NiPt (space group Pm-3m, No. 221) was studied in PBEsol+SOC, where its electronic DOS in a window of about ±0.2 eV centered on the Fermi energy equals 1.697 states/eV per atom.

Within PBEsol, IrGa2 (space group Immm) is found to have an electronic DOS in a window of about ±0.2 eV centered on the Fermi energy of 0.240 states/eV per atom, an average Fermi velocity of 6.905 10⁵ m/s, a shear modulus (VRH average) of 92.74 GPa, a modulus of elasticity (Hill average) of 239.1 GPa, an orientationally averaged unscreened plasma frequency of 4.962 eV and a ρ_0λ averaged over transport directions of 16.18 10⁻¹⁶ Ω m².

Within r2SCAN-L, Ta2CO (space group P4/mmm, No. 123) is found to have an electronic DOS in a window of about ±0.2 eV centered on the Fermi energy of 0.496 states/eV per atom and an average Fermi velocity of 6.100 10⁵ m/s.

Within PBEsol, Sn5Ge4Si (space group Imm2, No. 44) is found to have an electronic DOS in a window of about ±0.2 eV centered on the Fermi energy of 0.095 states/eV per atom, a shear modulus (VRH average) of 28.04 GPa, a modulus of elasticity (Hill average) of 71.51 GPa, a Voigt-Reuss-Hill Poisson ratio ν_VRH of 0.275, an estimated Vickers hardness (empirical correlation) of 4.234 GPa and a polycrystalline longitudinal sound velocity of 4.100 km/s.

Within PBEsol, PdTe2 (palladium ditelluride) (space group P-3m1, No. 164) (+1% uniaxial strain along [11-20]) is found to have an electronic DOS in a window of about ±0.2 eV centered on the Fermi energy of 0.487 states/eV per atom, an average Fermi velocity of 6.602 10⁵ m/s, a strain energy per atom of 0.614 meV/atom and a uniaxial stress (+ tensile, − compressive) of 0.827 GPa.

In5N3Sb2 (space group R-3m, No. 166) was studied in r2SCAN, where its electronic DOS in a window of about ±0.2 eV centered on the Fermi energy equals 0.284 states/eV per atom.

Within BEEF-vdW, LaZn3Ge (space group I4mm) is found to have an electronic DOS in a window of about ±0.2 eV centered on the Fermi energy of 0.270 states/eV per atom.

Within r2SCAN, Ni5Pd (space group R32, No. 155) is found to have an electronic DOS in a window of about ±0.2 eV centered on the Fermi energy of 1.321 states/eV per atom, a DOS spin polarization near E_F of -78.65 % and a maximum local spin moment of 0.799 μ_B.

In2Au4PBi (space group I4/mmm) was studied in MVS (remark: doubtful), where its electronic DOS in a window of about ±0.2 eV centered on the Fermi energy equals 0.444 states/eV per atom.

Within LDA, CaZnSi3 (space group I4mm, No. 107) is found to have an electronic DOS in a window of about ±0.2 eV centered on the Fermi energy of 0.294 states/eV per atom.

Pt2Ag5 (space group C2/m) was studied in OFR2, where its electronic DOS in a window of about ±0.2 eV centered on the Fermi energy equals 0.324 states/eV per atom.

HfSi2 (hafnium disilicide) (space group P6422, No. 181) was studied in SCAN+rVV10, where its electronic DOS in a window of about ±0.2 eV centered on the Fermi energy equals 0.333 states/eV per atom.

IrPtAl2 (space group Cmme, No. 67) was studied in r2SCAN, where its electronic DOS in a window of about ±0.2 eV centered on the Fermi energy equals 0.434 states/eV per atom.

Within HSE03, ScC2 (space group P6/mmm, No. 191) is found to have an electronic DOS in a window of about ±0.2 eV centered on the Fermi energy of 0.256 states/eV per atom and an average Fermi velocity of 8.126 10⁵ m/s.

ScNb2Mn3 (space group P4/mmm, No. 123) (at 2 GPa) was studied in PBEsol, where its electronic DOS in a window of about ±0.2 eV centered on the Fermi energy equals 0.915 states/eV per atom, its DOS spin polarization near E_F equals -43.76 % and its maximum local spin moment equals 0.564 μ_B.

Within r2SCAN+SOC, Ta3NbAsN3 (space group Cm, No. 8) is found to have an electronic DOS in a window of about ±0.2 eV centered on the Fermi energy of 0.063 states/eV per atom.

Within M06-SX, MgScPtAu (space group F-43m) (on the lattice of MgScPtCu) is found to have an electronic DOS in a window of about ±0.2 eV centered on the Fermi energy of 0.342 states/eV per atom and an average Fermi velocity of 10.64 10⁵ m/s.

TiRu4Al3 (space group I4/mmm, No. 139) was studied in HSE06, where its electronic DOS in a window of about ±0.2 eV centered on the Fermi energy equals 0.564 states/eV per atom, its shear modulus (VRH average) equals 119.2 GPa, its modulus of elasticity (Hill average) equals 304.9 GPa, its single-crystal elastic constant C11 equals 404.0 GPa, its single-crystal elastic constant C12 equals 139.0 GPa and its single-crystal elastic constant C13 equals 143.4 GPa.

Within r2SCAN+SOC, Pd4AuIn (space group C2/m, No. 12) (at 12 GPa) is found to have an electronic DOS in a window of about ±0.2 eV centered on the Fermi energy of 0.395 states/eV per atom.

Cu2SnGaP4 (space group I-4, No. 82) was studied in HSE06, where its electronic DOS in a window of about ±0.2 eV centered on the Fermi energy equals 0.385 states/eV per atom.

Within HSE06, LaAg3Si (space group Cm, No. 8) (on the lattice of LaAg3Ga) is found to have an electronic DOS in a window of about ±0.2 eV centered on the Fermi energy of 0.345 states/eV per atom.

Within PBEsol, LaNi2P2 (space group I4/mmm, No. 139) (+2% biaxial strain in the (001) plane) is found to have an electronic DOS in a window of about ±0.2 eV centered on the Fermi energy of 0.389 states/eV per atom, an orientationally averaged unscreened plasma frequency of 4.153 eV, an in-plane Drude plasma frequency of 3.953 eV, a Drude plasma energy ħω_p along the c axis of 4.526 eV, a ρ_0λ averaged over transport directions of 14.59 10⁻¹⁶ Ω m² and a bulk resistivity × MFP, basal plane of 16.15 10⁻¹⁶ Ω m².

Within HSE06, Zr2PdZn (space group P4/mmm, No. 123) is found to have an electronic DOS in a window of about ±0.2 eV centered on the Fermi energy of 0.646 states/eV per atom and an average Fermi velocity of 4.237 10⁵ m/s.

FeGe2 (space group I4/mcm) (+0.8% biaxial strain in the (110) plane) was studied in PBEsol, where its electronic DOS in a window of about ±0.2 eV centered on the Fermi energy equals 0.508 states/eV per atom, its DOS spin polarization near E_F equals -24.62 %, its maximum local spin moment equals 1.199 μ_B, its strain energy per atom equals 1.778 meV/atom and its average in-plane stress (tensile positive) equals 2.522 GPa. Experiment gives unstrained FeGe2 (tetragonal Al2Cu type, I4/mcm) an ordered moment of 1.2 μB (for Fe).